Calculated properties

rock-salt strontium monosulfide / hybrid DFT (HSE06) / computed bandgap: 3.47 eV [measured: band gap 4.32 eV (an indirect gap, at an unstated temperature)]
tetragonal GaIr2W [P4/mmm] / hybrid DFT (HSE06) / computed bandgap: 0.00 eV
cubic AlWSr2O6 [Fm-3m] / hybrid DFT (HSE06) / computed bandgap: 0.00 eV
CuIrGeS4 [Imma] / DFT (LDA) / computed bandgap: 0.55 eV
AlSiTe3 [C2/m] / GW (G₀W₀@HSE06) / computed bandgap: 1.92 eV
triclinic SrAs2Se3S [P1] / hybrid DFT (HSE06) / computed bandgap: 1.78 eV
monoclinic ordered Sr0.5Ca0.5N2 [C2], +2% uniaxial strain parallel to [010] / hybrid DFT (HSE06) / computed bandgap: 0.00 eV
trigonal AlIn5As2Sb4 [P3m1], (0001) biaxial strain, ε = +2% / B3PW91 / computed bandgap: 0.42 eV